Calculated properties

formula & space group & system & method & calculated band gap E_g [eV] & experimental value \\
\hline
(010) orthorhombic Ni5Pt6Co surface & Cmmm & film thickness 5.7 Å & PBEsol+DMFT & 0.00 & - \\
(100) tetragonal Ga5PAs4 surface & I-4m2 & film thickness 6.0 Å & HSE06 & 0.84 & bulk GaP0.2As0.8 (alloy, F-43m): band gap 1.65 eV (300 K, direct, electroreflectance) \\
(100) orthorhombic CdMg2S2Se surface & Cmc21 & film thickness 6.2 Å & HSE06 & 3.66 & - \\
Ni3Pt3Co & - & (010) film, with a thickness of about 7 Å, orientation given in the ordered crystal's own axes & HSEsol & 0.00 & - \\
orthorhombic Al3InP4 & Pmm2 & - & evGW0@r2SCAN & 2.31 & - \\
ScAuGa & P63/mmc & (11-20) surface, 4.4 Å film & HSE06 & 0.00 & - \\
monoclinic GaAlCd2As2S2 & Pm & - & AM05 & 0.86 & - \\
monoclinic PdAgPt4Ge2 & Cm & - & HSE06 & 0.00 & - \\
(100) tetragonal VMoTiO6 surface & P42nm & film thickness 9.4 Å & HSE06 & 0.58 & - \\
Y2TiIrSi2 & P-4m2 & - & PBEsol & 0.00 & - \\
tetragonal Rh5Hf4Sc & P4/mmm & - & HISS & 0.00 & - \\
(100) orthorhombic GaInNSb surface & Pmn21 & film thickness 5.7 Å & HSE06 & 1.25 & - \\
ZnTi2Ge3 & - & (110) film, approximately 8 Å thick, indexed in the ordered unit cell, with Hf on the outermost Ti sites & HSE06 & 0.00 & - \\
(100) tetragonal BiIn surface & P4/nmm & film thickness 9.8 Å & PBEsol & 0.00 & - \\
monoclinic In2Ag2SeTe3 & C2 & - & HSE06 & 0.92 & - \\
(001) orthorhombic AlTi2O5 surface & Cmcm & film thickness 9.7 Å & LDA & 0.00 & - \\
orthorhombic SnAuPd2Cu4 & Amm2 & - & HSE06 & 0.00 & - \\
Ni5Pt6Mo & - & (001) film, thickness ≈ 11 Å, indexed as {110} in the underlying tetragonal cell & PBEsol & 0.00 & - \\
cubic PbHg3Te4 & Pm-3m & - & LDA & 0.00 & - \\
InAl5As6 & C2 & (100) surface, 6.1 Å film & HSEsol & 1.08 & - \\
In2PAs & P4/mmm & (110) surface, 5.6 Å film & HSE06 & 0.00 & - \\
orthorhombic CuSn3O4 & Amm2 & sheet, 2-layer stack & HSE12s & 0.00 & - \\
(001) monoclinic Nb2SnO6 surface & C2/c & film thickness 8.3 Å & r²SCAN & 2.65 & bulk Nb2SnO6 (C2/c): optical gap 2.33 eV (roughly, with about 2.45 eV in most powders from a flux, at an unstated temperature, by diffuse reflectance) \\
MnYSiN & - & (100) film, approximately 7 Å thick, indexed in the ordered unit cell, with Fe on the outermost Mn sites & HSE06 & 0.00 & - \\
(10-10) hexagonal Ni3Pd3Ge2Si surface & P-62m & film thickness 21.5 Å & HSE06 & 0.00 & - \\
orthorhombic Sn3InAu6 & Cmc21 & - & optB88-vdW & 0.00 & - \\
orthorhombic Fe2YAsP & Fmm2 & - & PBEsol+DMFT & 0.00 & - \\
W4Te3S5 & Pm & - & HSE06+D3(BJ) & 0.00 & - \\
tetragonal Ga5P4Sb & I-4 & - & r2SCAN+D3(BJ) & 1.62 & - \\
rhombohedral Al7Ag2LaCa2 & R-3m & - & optB88-vdW & 0.00 & - \\
ferruccite (NaBF4) & Cmcm & (100) surface, 6.8 Å film & HSE06@PBE & 10.12 & - \\
(010) monoclinic HgPb2O2Cl2 surface & C2/m & film thickness 9.7 Å & sX-LDA & 3.36 & - \\